Calculated properties

HSE06 hybrid DFT gives monoclinic TiSi2O6 [C2/c, no. 15] a calculated band gap of 5.22 eV.
VASP (PBEsol, Makov-Payne) gives C in Al37Ga8In3N48 at −1% strain a (+/−) depth of 0.531 eV and an optical ionisation energy of 0.973 eV.
r2SCAN meta-GGA predicts that tetragonal ThURh2Pt2 [P4/nmm, no. 129] has a net moment of 0.00 μB per atom.
When Li2ThN2 (P-3) is measured, the volume is 13.11 Å³/atom (diffraction). r²SCAN+rVV10 gives trigonal Li2ThN2 [P-3m1, no. 164] a volume of 12.9 Å³ per atom.
r2SCAN meta-GGA gives cubic LaMgPd2 [Fm-3m, no. 225] an energy of formation of -0.66 eV per atom.
r²SCAN+rVV10 predicts that hexagonal lanthanum dihydride [P63mc, no. 186] has a largest atomic moment of 0.14 μB, a magnetisation of 0.19 T, a size of the spin polarisation at Fermi level of 17 % and a lead of parallel spins over the best other order of 42.9 meV per magnetic atom.
r2SCAN meta-GGA predicts that rhombohedral CsTh2ZrAs4 (0001) [R-3m, no. 166] has a work function of 0.86 eV.
r²SCAN+rVV10 gives hexagonal BaPt2 (11-20) [P6/mmm, no. 191] a surface energy of 1.41 J/m².
r2SCAN meta-GGA gives Rb5Tl2Pb2F11 [I4/mmm] a density of 6.07 g/cm³, an energy above competing phases of 53 meV/atom and a cohesive energy of 3.70 eV/atom.
DFT (PBEsol) gives Mg2Zn2Se3Te on −0.3%-strained In2PAs (cation first, with As–Zn pairs) a size of the barrier's strain of 1.06 %.
r2SCAN meta-GGA predicts that WC-type molybdenum monocarbide has a net moment of 0.00 μB per atom.
r²SCAN+rVV10 gives HgTh(AsO4)2 [I-4] a net moment of 0.00 μB per atom.